Simulation summary

1. Pt: PBE directionally averaged bare plasma frequency 8.869 eV, orientationally averaged ρλ figure of merit 3.481 10⁻¹⁶ Ω m²; vs experiment: plasma energy 5.15 eV (fcc, optical)
2. Pd: PBEsol directionally averaged bare plasma frequency 7.483 eV, orientationally averaged ρλ figure of merit 4.043 10⁻¹⁶ Ω m²; vs experiment: plasma energy 5.46 eV (Drude fit by eye to infrared optical constants)
3. L10 PdPt (space group P4/mmm, No. 123): PBE directionally averaged bare plasma frequency 7.369 eV, intraband plasma energy for polarisation parallel to the basal plane 7.510 eV, ωp ∥ c 7.080 eV, orientationally averaged ρλ figure of merit 4.267 10⁻¹⁶ Ω m², ρλ perpendicular to the c-axis 4.159 10⁻¹⁶ Ω m², ρλ along the c-axis 4.501 10⁻¹⁶ Ω m²
4. tetragonal ordered Sr0.5Ca0.5 (space group P4/mmm, No. 123): PBE (remark: doubtful) directionally averaged bare plasma frequency 2.919 eV
5. tetragonal AgPt (space group P4/mmm, No. 123): r²SCAN+rVV10 directionally averaged bare plasma frequency 7.076 eV, intraband plasma energy for polarisation parallel to the basal plane 7.883 eV, ωp ∥ c 5.092 eV, orientationally averaged ρλ figure of merit 8.619 10⁻¹⁶ Ω m², ρλ perpendicular to the c-axis 6.936 10⁻¹⁶ Ω m², ρλ along the c-axis 16.75 10⁻¹⁶ Ω m²
6. PtAu (space group P4/mmm): RPBE directionally averaged bare plasma frequency 6.962 eV, intraband plasma energy for polarisation parallel to the basal plane 7.178 eV, ωp ∥ c 6.509 eV, orientationally averaged ρλ figure of merit 7.798 10⁻¹⁶ Ω m², ρλ perpendicular to the c-axis 7.123 10⁻¹⁶ Ω m², ρλ along the c-axis 9.621 10⁻¹⁶ Ω m²
7. rhombohedral RhAl (space group R-3m, No. 166): PBE directionally averaged bare plasma frequency 4.827 eV, intraband plasma energy for polarisation parallel to the basal plane 4.818 eV, ωp ∥ c 4.846 eV, orientationally averaged ρλ figure of merit 17.19 10⁻¹⁶ Ω m², ρλ perpendicular to the c-axis 17.21 10⁻¹⁶ Ω m², ρλ along the c-axis 17.16 10⁻¹⁶ Ω m²
8. L12 PtAu3: PBEsol directionally averaged bare plasma frequency 6.815 eV, orientationally averaged ρλ figure of merit 9.806 10⁻¹⁶ Ω m²